{"compound": "cubic magnesium oxide", "space_group": "No. 225", "method": "PBEsol", "formation energy [eV atom⁻¹]": -2.8, "experiment": "formation enthalpy = -601 kJ/mol (cubic)"}
{"compound": "monoclinic rubidium tetrachloroaurate", "space_group": "No. 15", "method": "r2SCAN0", "formation energy [eV atom⁻¹]": -1.1, "experiment": "formation enthalpy = -614 kJ/mol (isoperibol solution calorimetry)"}
{"compound": "cubic dysprosium gallium garnet", "space_group": "No. 230", "method": "r2SCAN+D3", "remark": "4f levels left out", "theoretical Eg [eV]": 4.3}
{"compound": "double perovskite cesium sodium iron chloride", "system": "cell and atomic positions from r²SCAN+U+rVV10", "method": "G0W0@HSE06 with spin-orbit coupling", "theoretical Eg [eV]": 4.8, "experiment": "optical gap = 2.48 eV (at 90 K, by optical absorption, on a single crystal)"}